First-principles data

SnGe3Si2N8 in Pm, monoclinic by DFT (PBE) -> minimum first-shell distance around N 1.760 angstrom, maximum distance from N to its first-shell neighbors 2.024 angstrom
Al3InP4 in P-43m, cubic, under biaxial strain of +1% in the (001) plane, other dimensions fixed by GFN1-xTB (tight binding) -> lowest optical phonon frequency at Γ (imaginary shown as negative) 82.33 cm^-1
InMnO3 in P63/mmc, spins alternating (0001) planes by DFT (PBEsol) -> DOS within ~0.2 eV of EF 0.157 states/eV per atom, maximum site-projected spin moment 2.967 μB, energy relative to the FM-initialized state 0.22 meV per Mn atom; vs experiment: InMnO3 (hexagonal manganite, P63cm): ordered moment = 3.25 μB (for Mn, 1.5 K, neutron powder diffraction)
InGaN2 in P3m1 by PET-MAD-S 1.6 (machine-learned potential) -> average volume per atom 13.4 Å³/atom
K2TaNbO6 in R3m, rhombohedral, (0001) biaxial strain, ε = +3% by DFT (PBE) (remark: doubtful) -> directionally averaged hole effective mass (harmonic mean) 1.700 m₀
YbNiSb in F-43m, +2.4% biaxial strain in the (001) plane by DFT (PBEsol) -> average volume per atom 21.3 Å³/atom; vs experiment: unstrained YbNiSb (F-43m): volume = 20.23 Å³/atom (diffraction)
zircon lutetium vanadate, +1.5% uniaxial strain parallel to [001] by r2SCAN meta-GGA -> average volume per atom 12.8 Å³/atom; vs experiment: unstrained LuVO4 (I41/amd): volume = 12.80 Å³/atom (298 K, diffraction)
MgAl3 in Cmmm, orthorhombic, (001) biaxial strain, ε = +3% by DFT (PBEsol) -> a 5.990 angstrom, length of lattice vector b 8.408 angstrom, unit-cell parameter c 2.853 angstrom, mass per unit volume 2.433 g/cm3, mean distance to the closest neighbouring atom 2.853 angstrom, minimum first-shell distance around Mg 2.853 angstrom
InGa3Se3S in P3m1, trigonal, at 3 GPa by HSE06@PBE -> computed lowest direct bandgap 1.480 eV
Pb8S7Se in P2/m, monoclinic, (001) biaxial strain, ε = -1.5% by HSE06 hybrid DFT -> computed band gap Eg 0.64 eV
SiGe in P3m1, trigonal, +2.4% uniaxial strain parallel to [11-20] by GFN1-xTB (tight binding) -> average volume per atom 23.3 Å³/atom
MgZnO2 in Pmc21, orthorhombic, +3% uniaxial strain parallel to [100] by r2SCAN meta-GGA -> a 3.363 angstrom, length of lattice vector b 5.545 angstrom, unit-cell parameter c 5.097 angstrom, mass per unit volume 4.252 g/cm3, mean distance to the closest neighbouring atom 1.972 angstrom, minimum first-shell distance around Mg 1.970 angstrom
L12 NbRh3, keeping the HfRh3 lattice by r2SCAN meta-GGA -> DOS within ~0.2 eV of EF 0.547 states/eV per atom, Fermi velocity averaged over the Fermi surface 5.337 10⁵ m/s
zincblende gallium(III) arsenide in F-43m, cubic by PBE+D3(BJ) -> B0 68 GPa; vs experiment: bulk modulus = 75.5 GPa
Cs2MoNaF6 in Fm-3m, cubic by HSE06@PBE -> computed band gap Eg 4.26 eV
YScGa2O6 in P-3m1, trigonal, (10-10) biaxial strain, ε = -1.5% by r2SCAN meta-GGA -> average electron effective mass 0.38 m₀
indium digermanate in Fd-3m, cubic, under biaxial strain of +3.6% in the (001) plane, other dimensions fixed by DFT (PBEsol) -> average electron effective mass 0.14 m₀
Y3Sc4N7 in R-3m, R-3m order with 43% unlike pairs by MACE-MPA-0+D3(BJ) (machine-learned potential) -> ΔEf -1.97 eV/atom
tungsten disulphide, freestanding sheet, strained +0.8% along both in-plane axes by WC -> electron affinity (EA) 3.95 eV
Li2O3 in Pn-3m, cubic by r2SCAN meta-GGA -> computed band gap Eg 0.00 eV
inverse perovskite Sc3InN by SevenNet-l3i5 (machine-learned potential) -> average volume per atom 17.9 Å³/atom; vs experiment: volume = 17.60 Å³/atom (diffraction)
cubic rubidium lead triiodide in Pm-3m, cubic by DFT (PBE) -> computed lowest direct bandgap 1.468 eV
TiV2NbO8 in Pm by DFT (PBEsol) -> DOS within ~0.4 eV of EF 0.321 states/eV per atom, spin polarization near EF 46.18 %, maximum site-projected spin moment 0.923 μB
NbAl in P4/mmm, tetragonal by MACE-MPA-0 (machine-learned potential) -> B0 191 GPa
TaNb3Se6 in Pm, +1% biaxial strain in the (001) plane by GFN1-xTB (tight binding) -> DOS within ~0.2 eV of EF 0.861 states/eV per atom, ΔE vs. the undeformed cell 1.261 meV per atom, average in-plane stress (σxx + σyy)/2 (tensile > 0) 0.835 GPa
ScBiO2Te in I4mm, tetragonal by DFT (PBEsol) -> a 3.815 angstrom, unit-cell parameter c 12.25 angstrom, mass per unit volume 7.700 g/cm3, mean distance to the closest neighbouring atom 2.394 angstrom, minimum first-shell distance around Bi 2.319 angstrom, maximum distance from Bi to its first-shell neighbors 2.319 angstrom
silicon(IV) selenide in P6222, hexagonal by r2SCAN meta-GGA -> ΔEf -0.23 eV/atom; vs experiment: SiSe2 (phase not stated): formation enthalpy = -177.6 kJ/mol, or -0.6136 eV/atom (single crystal, 298.15 K, fluorine combustion calorimetry)
NaV4Fe3O12 in R-3 by PBE+U -> a 10.50 angstrom, unit-cell parameter c 6.532 angstrom
B1 zirconium monocarbide, (110) biaxial strain, ε = +0.8% by PET-MAD-S 1.6 (machine-learned potential) -> ΔE vs. the undeformed cell 2.372 meV per atom, average in-plane stress (σxx + σyy)/2 (tensile > 0) 3.598 GPa
Mg3Zn5Se8 in Pm, monoclinic by HSE06@PBE -> computed band gap Eg 2.70 eV
In2Ga2PAs3 in Pm by DFT-LDA -> average volume per atom 24.0 Å³/atom
Ti3Ni3Al2 in Pm, monoclinic, +2% axial strain along [001] at fixed cross-section by WC -> DOS within ~0.2 eV of EF 0.890 states/eV per atom